DFT results

Q: What does HSE06 give for Mg2Zn2S3Te [Amm2] (at 3 GPa)?
A: The volume is 22.5 Å³ per atom.

Task: estimate the PBEsol result for A15 IrMo$_{3}$ (P = 2.5 GPa).
Answer: calculated band gap 0.00 eV
In experiments on IrMo3 (Pm-3n) at ambient pressure, the band gap is 0 eV (a metal, no gap).

Task: estimate the r2SCAN result for HfSr$_{2}$Te$_{4}$ [No. 55].
Answer: volume 35.3 Å³ per atom

Q: What does PBEsol give for LiTe [No. 2]?
A: The lowest optical phonon at the zone centre (negative if imaginary) is 67.66 cm⁻¹.

Task: estimate the PBEsol result for SnGaCa$_{4}$ [No. 123].
Answer: resistivity times mean free path, ρλ (in the basal plane) 20.84 10⁻¹⁶ Ω m², resistivity times mean free path, ρλ (along c) 62.41 10⁻¹⁶ Ω m², Poisson's ratio (Hill average) 0.308, longitudinal speed of sound in a polycrystal 4.061 km/s, transverse speed of sound in a polycrystal 2.140 km/s and elastic Debye temperature 221.2 K

Task: estimate the HSE06 result for β′-MoO$_{3}$ [No. 14] (sheared by +4.5% between the [010] and [001] axes).
Answer: calculated band gap 2.88 eV
Experiment gives unstrained MoO3 (Pnma) a band gap of 2.9 eV.

Q: What does PET-OMAD-S (machine-learned potential) give for Ga$_{6}$AuLa [No. 123]?
A: The volume is 19.4 Å³ per atom.

Q: What does AM05 give for Ga$_{3}$Al$_{2}$N$_{4}$P [No. 44]?
A: The volume is 12.5 Å³ per atom.

Q: What does r2SCAN give for rutile VO$_{2}$?
A: The volume is 9.7 Å³ per atom.
In the lab, it shows a volume of 9.77 Å³/atom (diffraction).

Task: estimate the MACE-MPA-0 (machine-learned potential) result for AlGaBSb$_{3}$ [No. 44].
Answer: bulk modulus 61 GPa

Q: What does HSE06 give for NiIrSi$_{2}$ [No. 26]?
A: The lowest optical phonon at the zone centre (negative if imaginary) is 123.8 cm⁻¹.

Task: estimate the r2SCAN+D3(BJ) result for Au$_{2}$N$_{2}$C$_{2}$SO [No. 6].
Answer: lowest optical phonon at the zone centre (negative if imaginary) 40.85 cm⁻¹, mean electronic relative permittivity 4.477 and long-wavelength refractive index (mean over directions) 2.116

Task: estimate the PET-OMAD-S (machine-learned potential) result for W$_{2}$TaN$_{3}$ [No. 155] (remark: without LO-TO splitting).
Answer: highest zone-center phonon 525 cm⁻¹

Task: estimate the HSE06 result for MoN [No. 160] (with the lattice vectors of TiN).
Answer: density of states within about 0.2 eV of the Fermi level 0.322 states/eV per atom and mean Fermi velocity 6.873 10⁵ m/s

Q: What does r2SCAN+D3(BJ)-ATM give for Al$_{3}$ScN$_{4}$ [No. 160] ((0001) biaxial strain, ε = +1.5%) (remark: without LO-TO splitting)?
A: The highest zone-center phonon is 825 cm⁻¹.

Q: What does HSEsol give for Sn$_{2}$Au$_{2}$InAg [No. 160]?
A: The volume is 22.5 Å³ per atom.

Task: estimate the r2SCAN result for TiRuSi [I4mm].
Answer: volume 13.8 Å³ per atom
In the lab, TiRuSi (Ima2) shows a volume of 14.16 Å³/atom (diffraction).

Q: What does PBEsol give for Ni$_{2}$LaSi [No. 166]?
A: The volume is 16.9 Å³ per atom.
When it is measured, the volume is 17.63 Å³/atom (293 K, diffraction).

Task: estimate the r2SCAN result for PbMg$_{6}$O$_{8}$ [No. 225].
Answer: formation energy -2.46 eV per atom

Task: estimate the r2SCAN result for Ga$_{2}$CuAsSeS [No. 20].
Answer: density 5.120 g/cm³, mean distance to the nearest neighbour 2.349 Å, lattice constant a 5.521 Å, lattice constant b 16.58 Å, lattice constant c 5.514 Å and mean distance from Se to its 4 nearest neighbours 2.444 Å

Task: estimate the HSE06 result for SiN2 [Pa-3].
Answer: calculated band gap 6.73 eV

Q: What does HSE06 give for Ga$_{3}$Rh$_{2}$RuSc$_{3}$ [No. 189]?
A: The calculated band gap is 0.00 eV.

Q: What does HSE06 give for AlNiMoW [No. 216] (with the lattice vectors of TaMoNiAl)?
A: The calculated band gap is 0.00 eV.

Q: What does r2SCAN give for La$_{4}$O [No. 221] (remark: without LO-TO splitting)?
A: The highest zone-center phonon is 251 cm⁻¹.